Calculated properties

α-SnO (P4/nmm) was studied in PBE+D3 (remark: without LO-TO splitting), where its highest Γ-point phonon frequency equals 479 1/cm. Within SevenNet-0 (machine-learned potential), YSiGeTaO8 (I-4m2, #119) (remark: without LO-TO splitting) is found to have a highest Γ-point phonon frequency of 872 1/cm. Within EAM (force field), hcp magnesium ((11-20) biaxial strain, ε = -2.4%) (remark: without LO-TO splitting) is found to have a highest Γ-point phonon frequency of 350 1/cm. In the lab, unstrained Mg (hcp, P63/mmc) shows a highest zone-centre phonon of 7.23 THz (290 K, Γ3+ mode, from force-constant fit to measured phonon data). Fe2Co2PdNi (Cm, #8) was studied in EAM (force field) (remark: without LO-TO splitting), where its highest Γ-point phonon frequency equals 279 1/cm. Within PET-OMat-S (machine-learned potential), Sc2O3 (R-3c) (remark: without LO-TO splitting) is found to have a highest Γ-point phonon frequency of 623 1/cm. Measurements on Sc2O3 (Ia-3) find a highest zone-centre phonon of 669 cm⁻¹ (powder, Raman). Within SevenNet-0 (machine-learned potential), Pb2RuGeO6 (I4/m, #87) (remark: without LO-TO splitting) is found to have a highest Γ-point phonon frequency of 683 1/cm. W2Ta3 (Fmmm) was studied in EAM (force field) (remark: without LO-TO splitting), where its highest Γ-point phonon frequency equals 207 1/cm. Within PBEsol, tin monosulfide (Pnma, #62) (remark: without LO-TO splitting) is found to have a highest Γ-point phonon frequency of 276 1/cm. BaLa3As3S (P-6m2, #187) was studied in PET-OMat-S (machine-learned potential) (remark: without LO-TO splitting), where its highest Γ-point phonon frequency equals 227 1/cm. Ga6AlP2As5 (Cm, #8) was studied in SevenNet-l3i5 (machine-learned potential) (remark: without LO-TO splitting), where its highest Γ-point phonon frequency equals 404 1/cm. rock-salt TiN (Fm-3m) was studied in LDA (remark: without LO-TO splitting), where its highest Γ-point phonon frequency equals 554 1/cm. MnCoPtNi (Pmmm, #47) was studied in PET-OMat-S (machine-learned potential) (remark: without LO-TO splitting), where its highest Γ-point phonon frequency equals 243 1/cm. Co2CuIn (P3m1, #156) was studied in PET-OMat-S (machine-learned potential) (remark: without LO-TO splitting), where its highest Γ-point phonon frequency equals 257 1/cm. Within SevenNet-0 (machine-learned potential), RuIrGeSi (Pmn21) (remark: without LO-TO splitting) is found to have a highest Γ-point phonon frequency of 321 1/cm. Within MACE-MPA-0 (machine-learned potential), Al6N5P (Cm, #8) (remark: without LO-TO splitting) is found to have a highest Γ-point phonon frequency of 746 1/cm. Within PBEsol, ScAlN2 (P4/mmm, #123) (+2% axial strain along [100] at fixed cross-section) (remark: without LO-TO splitting) is found to have a highest Γ-point phonon frequency of 626 1/cm. Within MACE-MPA-0+D3(BJ) (machine-learned potential), MgCd2ZnO4 (P3m1, #156) (remark: without LO-TO splitting) is found to have a highest Γ-point phonon frequency of 561 1/cm. Within SevenNet-0+D3(BJ) (machine-learned potential), Rb2PdF6 (Fm-3m, #225) (remark: without LO-TO splitting) is found to have a highest Γ-point phonon frequency of 598 1/cm. Within MACE-MPA-0 (machine-learned potential), Nb3MoRu5Co3 (Pmm2, #25) (remark: without LO-TO splitting) is found to have a highest Γ-point phonon frequency of 214 1/cm. Within r2SCAN, fluorite calcium fluoride (sheared by +4.5% between the [001] and [110] axes) (remark: without LO-TO splitting) is found to have a highest Γ-point phonon frequency of 334 1/cm. Experimentally, unstrained CaF2 (fluorite, Fm-3m) has a highest zone-centre phonon of 320 cm⁻¹ (Raman spectroscopy). Hf2Au (I4/mmm, #139) was studied in LDA (remark: without LO-TO splitting), where its highest Γ-point phonon frequency equals 170 1/cm. Within PBE+D3(BJ), Zr2N2ClBr (Pmm2, #25) ((001) biaxial strain, ε = +0.8%) (remark: without LO-TO splitting) is found to have a highest Γ-point phonon frequency of 627 1/cm. Within SevenNet-0 (machine-learned potential), Mo5CrN6 (C2/m, #12) (remark: without LO-TO splitting) is found to have a highest Γ-point phonon frequency of 615 1/cm. zinc germanium nitride (R3m, #160) ((0001) biaxial strain, ε = -1.6%) was studied in LDA (remark: without LO-TO splitting), where its highest Γ-point phonon frequency equals 804 1/cm. As measured, unstrained ZnGeN2 (Pna21) has a highest zone-centre phonon of 785.9 cm⁻¹ (single crystal, polarized micro-Raman).